Simulation summary

Pd2B (No. 58)
functional: DFT-r2SCAN
mean atomic volume: 12.7 Å³ per atom
experimental value: volume = 12.47 Å³/atom (diffraction)

NiAl12 (No. 204)
functional: r2SCAN+rVV10
mean density of states in a window of roughly ±0.4 eV centred on E_F: 0.383 states/eV per atom

Y2Ni2Ga(100) slab (No. 71), 8.3 Å thin film
functional: r2SCAN-L
remark: doubtful: it includes the strain energy of another functional's geometry
surface energy per unit area: 1.37 J m-2

InAlAs2 (P3m1), (11-20) surface, 8.3 Å film
functional: HLE16
electron affinity: 4.58 eV

Mg2RhGa (P63/mmc), Pb substituting for Ga, 1 in 8
functional: DFT-r2SCAN
mean density of states in a window of roughly ±0.4 eV centred on E_F: 0.501 states/eV per atom

Co4Ni5(001) slab (No. 139), 5.2 Å thin film
functional: r2SCAN+rVV10
theoretical E_gap: 0.00 eV

ordered GaP0.2Sb0.8 (No. 82), neutral Sb antisite on the P site, supercell size: 40 atoms, reference: pure elements
functional: DFT-PBEsol
E_f: 0.58 eV

CsInBr2 (No. 15)
functional: DFT-PBEsol
directionally averaged hole effective mass (harmonic mean): 0.681 m₀